DFT results

| Formula | Space group | Case | Functional | Average volume per atom [Å3/atom] | measured |
|---|---|---|---|---|---|
| Sr2MgIrO6 | No. 225 | (111) plane strained biaxially by -1% | PBE | 12.4 | - |
| gallium arsenide | No. 194 | - | rVV10 | 28.0 | GaAs (F-43m): volume = 22.59 Å³/atom (diffraction) |
| La2Ag4LiMg | No. 123 | - | PET-MAD-S 1.6 (machine-learned potential) | 23.5 | - |
| alpha-magnesium orthosilicate | - | under 7.5 GPa | PBE | 10.1 | Mg2SiO4 (Pnma) at ambient pressure: volume = 10.31 Å³/atom (77 K, diffraction) |
| zinc germanium nitride | No. 156 | - | CHGNet 0.3.0 (machine-learned potential) | 12.0 | ZnGeN2 (Pna21): volume = 11.40 Å³/atom (diffraction) |
| Si2CGe | No. 160 | uniaxially strained by -3% along [0001] | LDA | 14.4 | - |
| NaCl-type silver chloride | - | (111) plane strained biaxially by +0.8% | GFN1-xTB (tight binding) | 21.7 | unstrained AgCl (Fm-3m): volume = 21.33 Å³/atom (diffraction) |
| vacancy-ordered double perovskite cesium hexachloroplatinate | - | (001) plane strained biaxially by -1.5% | PBEsol | 28.9 | unstrained Cs2PtCl6 (Fm-3m): volume = 29.41 Å³/atom (diffraction) |
| Rb3Cl2Br | P-6m2 | -2.4% uniaxial strain along [0001] | MACE-MPA-0 (machine-learned potential) | 38.2 | - |
| tin monoxide | No. 31 | - | optB88-vdW | 20.8 | SnO (P4/nmm): volume = 17.46 Å³/atom (diffraction) |
| corundum (alumina) | - | under 7.5 GPa | rigid-ion Morse (force field) | 8.1 | Al2O3 (R-3c) at ambient pressure: volume = 8.53 Å³/atom (diffraction) |
| H4InNF4 | I4/mcm | - | PBE+D3(BJ) | 10.9 | - |